First-principles data

When a freestanding sheet of tetragonal Nb$_3$Te$_2$ in I4/mmm (layer number N = 1) is calculated with vdW-DF3-opt2 (remark: doubtful: it includes the strain energy of another functional's geometry), the formation energy from the elements is -0.27 eV/atom. When trigonal MgMn$_2$O$_8$ in P-3m1 is calculated with rVV10, the electron band mass is 3.14 mₑ. We ran HSE06 on Zn substituting for In in Au3Ag7In2 in P2/m (1 in 4) and found that its ΔE$_{sub}$ is 0.25 eV. We ran r²SCAN on the (101) surface of RbAuS2 in P4/mbm (14.5 Å film) and found that its calculated band gap E$_g$ is 1.27 eV. When Zr2TiRuN4 in P21/m is calculated with GGA-PBEsol, the incompressibility is 286 GPa. When the rhombohedral KBiSeTe (11-20) surface in R3m (4.4-Å-thick slab) is calculated with r²SCAN+D4, the ionization energy is 4.60 eV. We ran r²SCAN on the monoclinic Pd$_7$Au$_5$ (100) surface in C2/m (6.4-Å-thick slab) and found that its surface energy σ is 1.38 J/m2. We ran HSE03 on the orthorhombic In$_5$Ge (010) surface in Cmmm (8.2-Å-thick slab) (remark: doubtful) and found that its work function φ is 3.91 eV. We ran HSE06 on trigonal Mg$_2$NiO$_3$ in P-3m1 and found that its largest local spin magnetic moment μ$_{spin}$ is 1.731 μ_B. We ran HSE06 on neutral Ge on the Ga site in trigonal Ca$_3$Pd$_2$Ga$_3$Ge in P31m (27-site supercell, all Δμ = 0 relative to the elemental phases) (remark: doubtful: it includes the strain energy of another functional's geometry) and found that its formation enthalpy is 0.22 eV. When neutral vanadium on the Al site in V$_2$AlC MAX phase in P6$_3$/mmc (32-atom supercell) is calculated with r²SCAN, the density of electronic states g(E) within roughly 0.4 eV on either side of the Fermi level is 0.553 states/eV per atom. We ran LDA on the cubic Mg$_2$Si (311) surface in Fm-3m (22.9-Å-thick slab) (remark: doubtful: the gap is so narrow that the bands may be crossed or inverted) and found that its calculated lowest direct band-gap energy E$_{dir}$ is 0.062 eV. In the lab, bulk Mg2Si (Fm-3m) shows a smallest direct gap of 2.17 eV (roughly, at 77 K, by reflectivity). When the rhombohedral Na$_2$ZrTeO$_6$ (11-20) surface in R-3 (11.1-Å-thick slab) is calculated with SevenNet-l3i5+D3(BJ) (machine-learned potential), the surface energy σ is 1.40 J/m2. When CaNiCN in P4/nmm is calculated with r²SCAN, the lattice constant a is 3.443 Å and the cell length c is 7.421 Å. We ran SOGGA on the (100) surface of NbRu3 in I4/mmm (3.8 Å film) (remark: doubtful: it includes the strain energy of another functional's geometry) and found that its surface energy σ is 3.10 J/m2. We ran r²SCAN on hexagonal Ta$_3$V$_3$SiGe$_2$ in P-62m and found that its density of electronic states g(E) within roughly 0.4 eV on either side of the Fermi level is 0.392 states/eV per atom, its degree of spin polarisation around E$_F$ is -19.49 %, its G$_{Hill}$ is 114.3 GPa, its E$_{VRH}$ is 287.7 GPa, its single-crystal elastic constant C11 is 342.6 GPa and its single-crystal elastic constant C12 is 123.9 GPa.